Calculated properties

| compound | space group | case | functional | remark | result | experiment |
|---|---|---|---|---|---|---|
| Ti1 Zn1 | P4/mmm | - | DFT (PBEsol) | - | electronic density of states near the Fermi level (within about 0.2 eV) 1.066 states/eV per atom; Fermi velocity averaged over the Fermi surface 3.268 10⁵ m/s; directionally averaged bare plasma frequency 4.992 eV; ab-plane unscreened plasma frequency 5.423 eV; c-axis unscreened plasma energy 3.993 eV; direction-averaged resistivity scaling figure of merit (ρ0λ) 7.812 10⁻¹⁶ Ω m² | - |
| CaAuP | P63/mmc | - | MACE-MPA-0 (machine-learned potential) | - | average volume per atom 20.9 Å³ per atom | volume = 20.47 Å³/atom (diffraction) |
| In1 O6 Sc1 Zn3 | R3m | at 8 GPa | MACE-MPA-0 (machine-learned potential) | - | average volume per atom 12.2 Å³ per atom | - |
| ordered InGaGeTe2.5Se0.5 | Amm2 | - | PET-MAD-S 1.6 (machine-learned potential) | - | average volume per atom 27.3 Å³ per atom | - |
| β-BaHfP2O8 | - | +1.5% biaxial strain in the (0001) plane, other dimensions held | revPBE0 | - | calculated band-gap energy 6.85 eV | - |
| Ba1 O9 Sr2 Ti3 | P4/mmm | - | HSE06 hybrid DFT | - | calculated band-gap energy 3.31 eV | - |
| Cu1 Ge2 La1 Rh1 | I-4m2 | - | WC | - | average volume per atom 18.2 Å³ per atom | - |
| TiNiSb | P4/nmm | - | HISS+SOC | without LO-TO splitting | top zone-centre optical mode 257 1/cm | - |
| C1 Ca2 O4 | Pnma | on the lattice of Ca2SiO4 | r2SCAN meta-GGA | - | ⟨dNN⟩ 1.683 angstrom; avg. NN distance at the C site (4 neighbors) 1.428 angstrom | - |
| CdAl2Te4 | P4/nbm | - | r2SCAN meta-GGA | - | formation energy -0.38 eV per atom | - |
| Ag2 Mg1 Te2 | P-3m1 | - | vdW-DF3-opt2 | - | calculated minimum direct energy gap 0.551 eV | - |
| MgCdZn4Te6 | P3m1 | - | TASK | - | calculated minimum direct energy gap 2.247 eV | - |